PBE+D3(BJ) run on zinc silicon nitride [P-6m2] finished: DOS within ~0.2 eV of EF = 0.273 states/eV per atom, mean Fermi velocity ⟨vF⟩ = 5.114 10⁵ m/s
r2SCAN run on CdCrTe2 [R3m] finished: DOS within ~0.2 eV of EF = 0.470 states/eV per atom, mean Fermi velocity ⟨vF⟩ = 3.827 10⁵ m/s, DOS spin polarization near EF = 100 %, largest local magnetic moment (spin contribution) = 3.798 Bohr magnetons
vdW-DF-cx run on Zr2CSi [Pmmn], at 4.5 GPa finished: DOS within ~0.2 eV of EF = 0.260 states/eV per atom
LDA (VWN) run on gallium bismide [P4/mmm], on the lattice of GaSb finished: DOS within ~0.2 eV of EF = 0.464 states/eV per atom, mean Fermi velocity ⟨vF⟩ = 10.35 10⁵ m/s
PBEsol run on MnFePt6 [Fm-3m] (remark: not the ground state) finished: DOS within ~0.2 eV of EF = 0.848 states/eV per atom, largest local magnetic moment (spin contribution) = 3.663 Bohr magnetons
PBEsol run on ordered W0.5Mo0.5N [Pmm2] finished: DOS within ~0.2 eV of EF = 0.510 states/eV per atom, mean Fermi velocity ⟨vF⟩ = 5.603 10⁵ m/s
r2SCAN run on CoNi3 [I4/mmm], +3% uniaxial strain along [001] finished: DOS within ~0.2 eV of EF = 1.131 states/eV per atom, mean Fermi velocity ⟨vF⟩ = 2.904 10⁵ m/s, DOS spin polarization near EF = -75.71 %, largest local magnetic moment (spin contribution) = 1.943 Bohr magnetons; vs expt.: unstrained CoNi3 (Fm-3m): ordered moment = 1.9 μB (for Co, neutron diffraction)
PBE run on PtNi3Si4 [Pm], +1.2% biaxial strain in the (010) plane finished: DOS within ~0.2 eV of EF = 0.298 states/eV per atom, ΔE vs. the undeformed cell = 2.195 meV per atom, mean in-plane stress σ∥ (positive = tensile) = 2.366 GPa
PBEsol run on RuWO5 [Amm2] finished: DOS within ~0.2 eV of EF = 0.243 states/eV per atom
PBEsol run on RuCuAl4 [P4/mmm], at 2.5 GPa finished: DOS within ~0.2 eV of EF = 0.339 states/eV per atom
LDA run on Mn2Fe3Ni3 [Pmm2] (remark: doubtful) finished: DOS within ~0.2 eV of EF = 1.208 states/eV per atom, DOS spin polarization near EF = 10.09 %, largest local magnetic moment (spin contribution) = 2.153 Bohr magnetons
PBE+rVV10L run on Co [Fm-3m] finished: DOS within ~0.2 eV of EF = 1.178 states/eV per atom, mean Fermi velocity ⟨vF⟩ = 3.702 10⁵ m/s, DOS spin polarization near EF = -74.28 %, GH = 105.6 GPa, E_Hill = 273.6 GPa, C11 = 304.4 GPa; vs expt.: Young's modulus = 199.7 GPa (β (fcc), 298 K), C11 = 225 GPa (298 K); Co (P63/mmc): shear modulus = 75 GPa
optB88-vdW run on Ta4NbC5 [R-3m], +3% biaxial strain in the (0001) plane, other dimensions held finished: DOS within ~0.2 eV of EF = 0.374 states/eV per atom
LDA run on In5N2As3 [R3m], +1.6% uniaxial strain along [0001] finished: DOS within ~0.2 eV of EF = 0.162 states/eV per atom
PBE+rVV10L run on MnCo6Pt [P4/mmm], -0.75% biaxial strain in the (100) plane finished: DOS within ~0.2 eV of EF = 1.559 states/eV per atom, DOS spin polarization near EF = -20.97 %, largest local magnetic moment (spin contribution) = 1.512 Bohr magnetons
LDA run on TiWAl [Fmm2] finished: DOS within ~0.2 eV of EF = 0.833 states/eV per atom
r2SCAN run on Ni2SbBr [P-6m2], at 10 GPa finished: DOS within ~0.2 eV of EF = 0.436 states/eV per atom, mean Fermi velocity ⟨vF⟩ = 5.029 10⁵ m/s
PBEsol run on NaLaRu2O6 [P4/mmm] finished: DOS within ~0.2 eV of EF = 0.679 states/eV per atom, DOS spin polarization near EF = 7.51 %
PBEsol run on LaPd2P2 [I4/mmm], +2.4% biaxial strain in the (001) plane finished: DOS within ~0.2 eV of EF = 0.318 states/eV per atom, ΔE vs. the undeformed cell = 9.893 meV per atom, mean in-plane stress σ∥ (positive = tensile) = 3.800 GPa
optB88-vdW run on FeCo4 [C2/m], +3% uniaxial strain along [100] finished: DOS within ~0.2 eV of EF = 1.050 states/eV per atom, DOS spin polarization near EF = -65.89 %, largest local magnetic moment (spin contribution) = 2.546 Bohr magnetons
PBE run on hcp elemental magnesium [P6_3/mmc], at 1.5 GPa finished: DOS within ~0.2 eV of EF = 0.421 states/eV per atom, orientationally averaged unscreened plasma frequency = 7.727 eV, ħω_p,ab = 7.549 eV, Drude plasma energy ħω_p along the c axis = 8.073 eV, direction-averaged ρλ = 9.454 10⁻¹⁶ Ω m², resistivity–mean free path product in the basal plane = 9.760 10⁻¹⁶ Ω m²
r2SCAN run on NbMoPt6 [P-6m2] finished: DOS within ~0.2 eV of EF = 0.531 states/eV per atom
r2SCAN+SOC run on ZrTa2C3 [P-3m1], +0.8% uniaxial strain along [0001] finished: DOS within ~0.2 eV of EF = 0.278 states/eV per atom, ΔE vs. the undeformed cell = 1.042 meV per atom, σ_uniaxial (tensile > 0) = 3.709 GPa
PBEsol run on gadolinium nickel borocarbide [I4/mmm] finished: DOS within ~0.2 eV of EF = 0.457 states/eV per atom, DOS spin polarization near EF = -10.93 %, largest local magnetic moment (spin contribution) = 6.764 Bohr magnetons
LDA run on BaYMn2O5 [P4/mmm], spins alternating (001) planes finished: DOS within ~0.2 eV of EF = 0.148 states/eV per atom, largest local magnetic moment (spin contribution) = 3.612 Bohr magnetons; vs expt.: BaYMn2O5 (P4/nmm): ordered moment = 2.91 μB (for Mn, powder neutron diffraction)
WC run on MoCoSi [P-62m], -0.75% uniaxial strain along [11-20] finished: DOS within ~0.2 eV of EF = 1.122 states/eV per atom
PBE run on ordered In0.5Al0.5Bi [R-3m], -3% uniaxial strain along [0001] finished: DOS within ~0.2 eV of EF = 0.625 states/eV per atom, mean Fermi velocity ⟨vF⟩ = 8.203 10⁵ m/s
PBE run on Sr2Hg4CdAl [R-3m], on the lattice of Sr2Hg4CdIn finished: DOS within ~0.2 eV of EF = 0.468 states/eV per atom
rev-vdW-DF2 run on PbCuO2 [P4/nmm], +1.6% biaxial strain in the (001) plane, other dimensions held finished: DOS within ~0.2 eV of EF = 0.266 states/eV per atom, ΔE vs. the undeformed cell = 5.496 meV per atom, mean in-plane stress σ∥ (positive = tensile) = 3.646 GPa
PBE run on MoCo4Ni3 [P-4m2] finished: DOS within ~0.2 eV of EF = 1.090 states/eV per atom, DOS spin polarization near EF = -68.34 %, largest local magnetic moment (spin contribution) = 1.876 Bohr magnetons
PBEsol run on TaMnB4 [R3m], -2% biaxial strain in the (0001) plane finished: DOS within ~0.2 eV of EF = 0.423 states/eV per atom, DOS spin polarization near EF = 19.16 %, largest local magnetic moment (spin contribution) = 1.218 Bohr magnetons, ΔE vs. the undeformed cell = 14.23 meV per atom, mean in-plane stress σ∥ (positive = tensile) = -12.61 GPa
vdW-DF-cx run on InCuF2Cl2 [P4mm], on the lattice of LuCuF2Cl2 finished: DOS within ~0.2 eV of EF = 0.224 states/eV per atom